Calculated properties

We ran LAK on 2H-InAs (+3% (0001) biaxial strain) (remark: without LO-TO splitting) and found that its highest Γ-point phonon frequency is 195 cm^-1. In the lab, InAs (P63mc) shows a highest zone-centre phonon of 217.2 cm⁻¹ (nanostructure, 78 K, Raman scattering).
We ran PET-MAD-S 1.6 (machine-learned potential) on Ga$_2$Sr [P6/mmm] (uniaxial [1$\bar{1}$00] strain of -4.5%, laterally clamped) (remark: without LO-TO splitting) and found that its highest Γ-point phonon frequency is 260 cm^-1.
When PbGeSi$_4$N$_8$ [Pm] is calculated with PET-MAD-S 1.6 (machine-learned potential) (remark: without LO-TO splitting), the highest Γ-point phonon frequency is 1021 cm^-1.
When AlBP$_2$ [R3m] is calculated with GGA-PBEsol (remark: without LO-TO splitting), the highest Γ-point phonon frequency is 706 cm^-1.